Calculated properties

Task: estimate the HSE06 result for Ba3In2O6 (I4/mmm) (-0.8% biaxial strain in the (001) plane).
Answer: computed band gap 2.1 eV
When unstrained Ba3In2O6 (tetragonal, I4/mmm) is measured, the band gap is 2.8 eV (powder).

Task: estimate the TM result for VHf2SeS5 (Cm) (at 1 GPa).
Answer: net moment 0.1 μB per atom

Q: What does r²SCAN give for Zr3As (I-4)?
A: The energy of formation is -0.8 eV per atom.

Q: What does HSE06 give for InAs (P$\bar{6}$m2, #187)?
A: The density of states within about 0.2 eV of the Fermi level is 0.427 states/eV per atom.

Q: What does LDA give for HfSnTe4 (P-3m1, no. 164)?
A: The density of states within about 0.4 eV of the Fermi level is 0.396 states/eV per atom.

Q: What does PBEsol give for PbSn2ZnTe4 (P4mm) (at 6 GPa)?
A: The density of states within about 0.2 eV of the Fermi level is 0.243 states/eV per atom.

Q: What does r²SCAN give for V$_{2}$Fe (P$\bar{3}$m1, #164) (remark: doubtful: a missing or small moment may come from starting with too little spin, or none)?
A: The volume is 12 Å³ per atom.

Q: What does r²SCAN give for CoNi$_{7}$B$_{4}$ (Amm2, #38) (remark: doubtful: it includes the strain energy of another functional's geometry)?
A: The energy of formation is -0.3 eV per atom.

Task: estimate the SevenNet-l3i5 (machine-learned potential) result for Pb$_{2}$Zr$_{3}$O$_{8}$ (C2/m, #12).
Answer: volume 16 Å³ per atom

Q: What does r²SCAN give for Y$_{7}$Ir$_{2}$Te$_{2}$ (Imm2, #44)?
A: The volume is 27 Å³ per atom.

Task: estimate the r²SCAN result for Ba3As2S8 (P-3m1) (+0.75% biaxial strain in the (0001) plane).
Answer: computed band gap 1.6 eV

Q: What does LDA give for SiC (P3m1)?
A: The mean electron mass is 0.35 electron masses.
Experimentally, SiC (alpha, wurtzite, P63mc) has an electron mass of 0.6 m_e (300 K).

Task: estimate the r²SCAN result for MgCdCu$_{3}$Al (P6$_{3}$mc, #186).
Answer: density 6.723 g/cm³, mean distance to the nearest neighbour 2.597 Å, lattice constant a 5.062 Å, lattice constant c 7.887 Å and mean distance from the Al site to its 6 nearest neighbours 2.474 Å

Q: What does r²SCAN give for Au6Sn5 (C2/c)?
A: The energy of formation is -0.1 eV per atom.

Task: estimate the BLYP result for B7N4P3 (I-4m2).
Answer: computed band gap 1.1 eV

Task: estimate the LDA result for ordered Ga$_{0.5}$Al$_{0.5}$N (Cm, #8) ((001)-plane biaxial strain: -0.8%).
Answer: mean electron mass 0.26 electron masses

Q: What does LAK give for Ti$_{2}$Rh$_{2}$GaAl (P$\bar{6}$m2, #187) (remark: doubtful: it includes the strain energy of another functional's geometry)?
A: The energy of formation is -0.8 eV per atom.

Q: What does HSE06 give for Rb$_{2}$AuRhF$_{6}$ (Fm$\bar{3}$m, #225) (lattice fixed to that of Rb$_{2}$AgRhF$_{6}$)?
A: The mean electron mass is 0.64 electron masses.

Q: What does PET-OMat-S (machine-learned potential) give for Ca$_{2}$NiGa$_{3}$Al$_{4}$ (P$\bar{4}$m2, #115) (remark: without LO-TO splitting)?
A: The top optical phonon is 332 cm⁻¹.

Task: estimate the PBEsol result for BeAg2SnS4 (I-42m, no. 121).
Answer: shear modulus (Hill average) 22.29 GPa, Young's modulus (Hill average) 60.47 GPa, elastic constant C11 82.59 GPa, elastic constant C12 60.62 GPa and elastic constant C13 61.15 GPa

Task: estimate the PBEsol result for ordered Ir$_{2}$Te$_{1.25}$S$_{1.75}$ (P1, #1) (+2.4% (001) biaxial strain, out-of-plane dimension fixed).
Answer: reflectance at 589 nm 49.66 %, refractive index at 589 nm 4.161, extinction coefficient at 589 nm 2.535, refractive index at 193 nm 1.684 and extinction coefficient at 193 nm 2.102

Task: estimate the MS-PBEl result for ZrNb$_{2}$SiC$_{4}$ (P3m1, #156).
Answer: volume 14 Å³ per atom

Task: estimate the PBEsol+DMFT result for PdSe (R$\bar{3}$m, #166).
Answer: largest lasting moment of a d shell in the paramagnet 0.010 μB, largest instantaneous moment of a d shell 0.863 μB and mass enhancement of the quasiparticles 1.038

Q: What does LDA give for Fe$_{3}$Co$_{3}$Ni$_{4}$ (P3m1, #156)?
A: The net moment is 1.3 μB per atom.
Measurements on Fe3Co3Ni4 (alloy, Fm-3m) find a saturation moment per atom of 1.459 μB (saturation magnetisation from 60-300 K extrapolated to 0 K).